crystal  symmetry  system  theory  remark  result  measured
LaVO4  I41/a  started as I41/a  r²SCAN  without LO-TO splitting  highest phonon wavenumber at q = 0 (without LO–TO splitting) 850 cm-1  LaVO4 (monazite, P21/c): highest zone-centre phonon 881 cm⁻¹ (infrared)
M'-LuO$_{4}$Ta  -  -  r²SCAN  -  transverse elastic wave velocity in the polycrystal 2.795 km/s; Debye temperature (elastic) 405.6 K  -
GaIr$_{2}$V  Fm$\bar{3}$m  -  MS-PBEl  -  E$_{f}$ -0.42 eV/atom  -
Au$_{2}$Bi$_{2}$O$_{2}$SSe  P4mm  -  r²SCAN  -  directionally averaged hole effective mass (harmonic mean) 0.351 m₀  -
Al$_{2}$Sb$_{2}$Sr  R$\bar{3}$m  -  r²SCAN  -  volume 30.2 A^3/atom  -
Mg6La4LiAg  Fmm2  -  PBEsol  -  theoretical band gap 0.00 eV  -
Sr2Ni3P4  P-4m2  -  r²SCAN  -  E$_{f}$ -0.81 eV/atom  -
CuHfRh$_{2}$  Fm$\bar{3}$m  -  r2SCAN+D3(BJ)  -  E$_{f}$ -0.64 eV/atom  -